At the r2SCAN+D3(BJ) level, C4H16Cl4FeN2 (P2_1/c, No. 14) (under 0.5 GPa) shows an average volume per atom of 11 Å3/atom. In the lab, C4H16Cl4FeN2 (P21/c) at ambient pressure shows a volume of 11.92 Å³/atom (173 K, diffraction).
According to DFT-LDA, CsRbCu2F6 (I422, No. 97) (under 2 GPa) (remark: doubtful: it relaxed to a cell whose proportions differ from the given one's by over 8%) has a computed bandgap of 0.0 eV.
At the optPBE-vdW level, Ta2NbSe4 (Pm, No. 6) shows an E_form of -0.8 eV per atom.
According to HSE06 hybrid DFT, SrRuFeO6 (P-31c, No. 163) ((0001) biaxial strain, ε = -4.5%) (remark: doubtful: two programs disagree under PBEsol) has a largest local magnetic moment (spin contribution) of 2.614 μB and a strain energy per atom of 46.68 meV/atom.
According to PET-MAD-S 1.6 (machine-learned potential), Cs3RhClF5 (Cm) has an E_form of -2.5 eV per atom.
At the LMBJ level, Ag3Zn2F7 (I4/mmm, No. 139) shows a m_e* of 0.59 m_0.
At the r2SCAN meta-GGA level, LiLa2NbO6 (P2_1/c, No. 14) (ε_[001] = -0.5%, uniaxial) (remark: doubtful) shows a hole effective mass (harmonic mean over directions) of 2.411 m_0.
According to DFT (PBEsol), AlCu5 (P2/m, No. 10) has an average volume per atom of 12 Å3/atom.